DFT results

Compound  Symmetry  Case  Functional  Remark  Result  experiment
CrTeMo₂O₁₂  I4mm, No. 107  -  DFT-PBEsol  doubtful: the gap is so narrow that the bands may be crossed or inverted  calculated direct band gap 0.070 eV  -
Hf₂VTiO₈ (hafnium vanadium titanium oxide)  C222, No. 21  -  MACE-MPA-0 (machine-learned potential)  without LO-TO splitting  highest optical phonon frequency at Γ 778 cm-1  -
Hf₂CN  R3̄m, No. 166  -  DFT-r2SCAN  -  density of states within about 0.2 eV of the Fermi energy 0.216 states/eV per atom; mean magnitude of the group velocity on the Fermi surface 9.320 10⁵ m/s  -
AsI₃  R3̄, No. 148  ε_[11̄00] = +1.6%, uniaxial  rev-vdW-DF2  -  E_strained − E_unstrained 0.815 meV/atom; uniaxial tensile stress (negative in compression) 0.462 GPa  -
NaBiTiSnO6  R3  -2% uniaxial strain along [11-20]  DFT-PBEsol  -  E_strained − E_unstrained 2.848 meV/atom; uniaxial tensile stress (negative in compression) -3.502 GPa  -
VSnSe₄ (vanadium tin selenide)  P3m1, No. 156  biaxial ε_∥ = -3%, (0001) plane  DFT (LDA)  -  density of states within about 0.2 eV of the Fermi energy 0.410 states/eV per atom; spin polarization P close to the Fermi level 33.22 %; maximum spin magnetic moment on a single atom 0.968 Bohr magnetons  -
CoNiSi2  P21  -2% uniaxial strain along [100]  revPBE  -  density of states within about 0.2 eV of the Fermi energy 0.399 states/eV per atom  -
WMoS₂Se₂  Pm, No. 6  biaxial ε_∥ = -1.5%, (001) plane  rev-vdW-DF2  -  calculated direct band gap 1.323 eV  WMoS2Se2 (alloy, P63/mmc): optical gap 1.74 eV (nanostructure, UV-Vis absorbance)
intermetallic Ag₂InSn  P3m1, No. 156  biaxial ε_∥ = +1%, (0001) plane  DFT-r2SCAN  doubtful  density of states within about 0.2 eV of the Fermi energy 0.320 states/eV per atom  -
Mo₃Si₅C₈  P3m1, No. 156  (0001) plane strained biaxially by +1.5%, remaining dimensions unchanged  DFT (LDA)  -  density of states within about 0.4 eV of the Fermi energy 0.411 states/eV per atom; E_strained − E_unstrained 6.870 meV/atom; average in-plane stress (σ_xx + σ_yy)/2 (tensile > 0) 7.692 GPa  -
Sn₂Si₃C₅  R3m, No. 160  biaxial ε_∥ = +2%, (101̄0) plane  DFT-PBEsol  -  directionally averaged hole effective mass (harmonic mean) 0.454 m0; E_strained − E_unstrained 12.45 meV/atom; average in-plane stress (σ_xx + σ_yy)/2 (tensile > 0) 7.813 GPa  -
tetragonal Ru₂Si₃  P4̄c2, No. 116  -  PET-MAD-S 1.6 (machine-learned potential)  -  formation energy -0.60 eV/atom  -
HfZr₄C₂N₃  R3̄m, No. 166  ε_[0001] = +2.4%, uniaxial  PET-OMat-S (machine-learned potential)  -  E_strained − E_unstrained 7.436 meV/atom; uniaxial tensile stress (negative in compression) 8.005 GPa  -
Ta₃Nb₃Si₄ (tantalum niobium silicide)  Amm2, No. 38  -  MACE-MPA-0 (machine-learned potential)  -  cell volume per atom 15.4 Å³ per atom  -
AlF3  Pm-3m  -3% biaxial strain in the (001) plane  DFT-r2SCAN  -  cell volume per atom 11.0 Å³ per atom  unstrained AlF3 (R-3c): volume 10.92 Å³/atom (diffraction)
GaTe (gallium telluride)  -  free-standing 2D crystal  PBE0@PBE  -  electron affinity χ 3.33 eV  -
intermetallic PtCoNi₆  P4/mmm, No. 123  -  SevenNet-l3i5 (machine-learned potential)  -  arithmetic mean of the Voigt and Reuss shear moduli 81.67 GPa; Young's modulus (Voigt–Reuss–Hill average) 219.4 GPa; elastic stiffness constant C11 302.7 GPa; elastic stiffness constant C12 195.6 GPa; elastic stiffness constant C13 199.5 GPa; elastic stiffness constant C33 301.2 GPa  -
GaB₃N₂As₂  Imm2, No. 44  -  r2SCAN+D3(BJ)  doubtful  directionally averaged hole effective mass (harmonic mean) 0.360 m0  -
Ti3Nb2VN6  Amm2  +1.5% biaxial strain in the (001) plane  DFT-PBE  -  density of states within about 0.4 eV of the Fermi energy 0.484 states/eV per atom; E_strained − E_unstrained 8.320 meV/atom; average in-plane stress (σ_xx + σ_yy)/2 (tensile > 0) 8.927 GPa  -
HfZrO₄ (hafnium zirconium oxide)  Cmmm, No. 65  -  DFT-PBEsol  without LO-TO splitting  highest optical phonon frequency at Γ 784 cm-1  -
14H-SiC  -  biaxial ε_∥ = +1.5%, (101̄0) plane  DFT-PBEsol  -  cell volume per atom 10.6 Å³ per atom  unstrained SiC (P3m1): volume 10.35 Å³/atom (diffraction)
NiWO4  P2/c  +1.5% uniaxial strain along [001]  DFT-PBEsol  doubtful  directionally averaged hole effective mass (harmonic mean) 1.614 m0  -
Th2SbPTe2  P-4m2  -  DFT-r2SCAN  -  cell volume per atom 28.4 Å³ per atom  -
K₃Sb₂Cl₉  P321, No. 150  biaxial ε_∥ = -3%, (0001) plane  optB88-vdW  -  average electron effective mass 0.97 m0  -